Simulation summary

Compound & Symmetry & System & Method & Remark & Result & experimental value \\
\hline
TiMoN$_{2}$ & P6$_{3}$/mmc & W substituting for Mo, 1 of 8 replaced & LDA & doubtful: it includes the strain energy of another functional's geometry & ΔE$_{sub}$ 0.2 eV & - \\
GaAl$_{2}$Sb$_{3}$ & Imm2 & (010) facet, thickness t = 6.5 Å & LAK & - & VBM depth below vacuum 4.9 eV & - \\
ordered GaP$_{0.8}$Sb$_{0.1}$As$_{0.1}$ & Pm & - & PBE & doubtful: the gap is so narrow that the bands may be inverted & conduction-band effective mass 0.07 m_0 & - \\
C15 CaAl$_{2}$ & Fd$\bar{3}$m & Zn substituting for Al, 1 of 16 replaced & TPSS & doubtful: it includes the strain energy of another functional's geometry & ΔE$_{sub}$ 0.2 eV & - \\
RbAgHfTe$_{3}$ & P2$_{1}$/m & (010) facet, thickness t = 12.5 Å & PBEsol & - & calculated min. direct gap 0.960 eV & - \\
Li$_{2}$Mg & Cmcm & Pb substituting for Mg, 1 of 12 replaced & r2SCAN & - & density of states within about 0.4 eV of the Fermi energy 0.419 states/eV per atom & - \\
BaS2 & Cmmm & (100) surface, 8.6 Å film & PBEsol+D3 & - & calculated bandgap energy 1.0 eV & BaS2 (C2/c): band gap = 2.72 eV (nanostructure, diffuse reflectance) \\
AlCu & R$\bar{3}$m & (10$\bar{1}$0) facet, thickness t = 5.6 Å & AM05 & - & E$_{vac}$ − E$_{F}$ 4.2 eV & - \\
Na$_{6}$AsPS$_{8}$ & P$\bar{4}$ & - & PET-OMat-S+D3(BJ) (machine-learned potential) & - & heat of formation -1.0 eV per atom & - \\
ordered CsPbBr$_{0.25}$Cl$_{2.75}$ & Pm & - & LDA & - & volume per atom 30 A^3/atom & - \\
BaGeF6 & R-3m & (11-20) surface, 11.2 Å film & HSE06@PBE & - & calculated bandgap energy 7.9 eV & - \\
Ru$_{5}$Rh$_{2}$ & C2/m & (100) facet, thickness t = 8.8 Å & r2SCAN+SOC & - & density of states within about 0.2 eV of the Fermi energy 1.211 states/eV per atom & - \\